DFT results

compound; symmetry; system; expt.; method; remark; result
Sr₃InO; Pm3̄m, No. 221; -; -; DFT-PBEsol; -; atomic volume 27.2 Å³ per atom
KAuS₂; P4/mbm, No. 127; -; -; DFT-PBEsol; -; "elastic modulus C33 115.4 GPa; elastic modulus C44 7.68 GPa; highest zone-center phonon frequency of the computed cell 328.2 cm-1; Voigt-Reuss-Hill Poisson ratio ν_VRH 0.294; polycrystalline longitudinal sound velocity 2.942 km/s; speed of sound (shear waves, polycrystal) 1.588 km/s"
Ca₂MgSi₃; R3̄m, No. 166; -; -; DFT-PBEsol; -; lowest Γ-point phonon frequency excluding acoustic modes (imaginary reported as negative) -192.0 cm-1
Se; C2/c; -; Se (phase not stated): density 4.79 g/cm³ (at STP); rev-vdW-DF2; -; "cell length a 5.646 Å; b lattice parameter 8.181 Å; cell length c 5.261 Å; density 4.556 g/cm³; average nearest-neighbour interatomic distance 2.291 Å; lattice angle β of the conventional cell 108.6 °"
Nb6InSn; Pm-3; +1% uniaxial strain along [001]; -; PET-MAD-S 1.6 (machine-learned potential); -; "strain energy per atom 0.930 meV atom⁻¹; longitudinal stress in uniaxial tension (+) or compression (−) 1.584 GPa"
β-GaSe; P6₃/mmc, No. 194; -; band gap 2.0 eV; DD-RSH-CAM; -; calculated band gap Eg 2.33 eV
MgNb₂B₆; P6/mmm, No. 191; -; -; BEEF-vdW; -; density of electronic states g(E) within roughly 0.2 eV on either side of the Fermi level 0.166 states/eV per atom
KLu₂FeS₆; R3̄, No. 148; -; -; DFT-PBEsol; -; ΔHf -1.12 eV per atom
chalcopyrite CuGaS₂; -; -; -; optB88-vdW; -; ΔHf -0.72 eV per atom
InGa₂Al₂As₅; R3m, No. 160; -; -; DFT-PBEsol; -; atomic volume 23.8 Å³ per atom
InGa₂PAs₂; Cm, No. 8; -; -; DFT (r2SCAN); -; atomic volume 23.6 Å³ per atom
GeSi₁₀C; P3m1, No. 156; -; -; BEEF-vdW; -; atomic volume 19.0 Å³ per atom
BaCaGa; P4/nmm, No. 129; -; -; HSEsol+SOC; -; density of electronic states g(E) within roughly 0.2 eV on either side of the Fermi level 0.544 states/eV per atom
AgCuGa2O4; P-6m2; at 3 GPa; -; RS-DDH; -; calculated direct gap Eg,dir 3.364 eV
Rb₃NbSe₃Te; R3m, No. 160; -; -; hybrid DFT (HSE06); -; calculated band gap Eg 2.62 eV
VFe; Pm3̄m, No. 221; -; ordered moment 0.91 μB (for Fe, ordered alloy, average Fe moment); OFR2; -; "density of electronic states g(E) within roughly 0.4 eV on either side of the Fermi level 1.123 states/eV per atom; spin polarization near the Fermi level 53.82 %; largest atomic spin magnetic moment 1.258 μB"
Sb₂Se₂Te; R3̄m, No. 166; applied [112̄0]–[0001] shear of +3%; -; r2SCAN+rVV10; -; "strain energy per atom 1.777 meV atom⁻¹; shear stress 0.645 GPa"
NaLiBe2Bi2; P-3m1; -; -; TASK; -; hole effective mass (harmonic mean over directions) 0.222 m_e
MgGeO₃; R32, No. 155; -; MgGeO3 (ilmenite structure, R-3): longitudinal speed of sound 7.97 km/s (polycrystal), transverse speed of sound 4.21 km/s (polycrystal); DFT-PBEsol; -; "elastic modulus C33 352.1 GPa; elastic modulus C44 100.7 GPa; Voigt-Reuss-Hill Poisson ratio ν_VRH 0.265; polycrystalline longitudinal sound velocity 8.024 km/s; speed of sound (shear waves, polycrystal) 4.538 km/s; Debye temperature from elastic constants 704.6 K"
La2PSe; P4/mmm; -; -; LDA+SOC; -; ΔHf -1.85 eV per atom
Sn₇Ge₄Si; P3m1, No. 156; biaxially strained by +2.4% in the (0001) plane, cell otherwise fixed; -; DFT (r2SCAN); -; "density of electronic states g(E) within roughly 0.4 eV on either side of the Fermi level 0.099 states/eV per atom; strain energy per atom 12.56 meV atom⁻¹; ⟨σ∥⟩ (tension positive) 2.664 GPa"
Al₅P₄As; I4̄m2, No. 119; under 3 GPa; -; DFT (r2SCAN); -; volumetric strain -3.140 %
PtNi₃Ge₂Si₂; Amm2, No. 38; -; -; DFT-PBEsol; -; calculated band gap Eg 0.00 eV
NaMgHgSb; F-43m; -; -; DFT-PBEsol; -; "Voigt-Reuss-Hill Poisson ratio ν_VRH 0.242; polycrystalline longitudinal sound velocity 3.362 km/s; speed of sound (shear waves, polycrystal) 1.960 km/s; Debye temperature from elastic constants 226.4 K"
Mn₂FeCoAs₈; C2/m, No. 12; -; -; MACE-MPA-0 (machine-learned potential); -; atomic volume 15.7 Å³ per atom
Zn₆Se₂TeS₃; P1, No. 1; -; -; DFT-PBEsol; -; total (electronic + ionic) dielectric constant 10.1
Ta4Cu3AgAl4; P2/m; -; -; HSEsol; -; "density of electronic states g(E) within roughly 0.4 eV on either side of the Fermi level 0.390 states/eV per atom; mixing energy relative to TaCuAl and TaAgAl in the Imma structure 3.312 meV atom⁻¹"
Sn₃O₄; P2₁/c, No. 14; +2% [001] uniaxial strain; -; rVV10; -; atomic volume 17.3 Å³ per atom
W₄PdSi₅; P4/mmm, No. 123; -; -; PET-MAD-S 1.6 (machine-learned potential); without LO-TO splitting; top zone-centre optical mode 308 cm-1
AlB2-type ScB2; P6/mmm; -; a = 3.148, c = 3.515 Å (295 K, quoted from earlier work), density 3.65 g/cm³; DFT (r2SCAN); -; "cell length a 3.146 Å; cell length c 3.535 Å; density 3.649 g/cm³; average nearest-neighbour interatomic distance 2.056 Å; average nearest-neighbor distance around Sc (CN = 12) 2.534 Å"
delafossite CuInO₂; -; applied [0001]–[11̄00] shear of +2.4%; -; DFT (r2SCAN); -; lowest Γ-point phonon frequency excluding acoustic modes (imaginary reported as negative) 126.8 cm-1
Cs₄AgI₃; Cmmm, No. 65; under 4 GPa; -; DFT (r2SCAN); -; "lowest Γ-point phonon frequency excluding acoustic modes (imaginary reported as negative) -31.57 cm-1; direction-averaged optical dielectric constant 3.826; n_avg (long-wavelength limit, mean over directions) 1.956"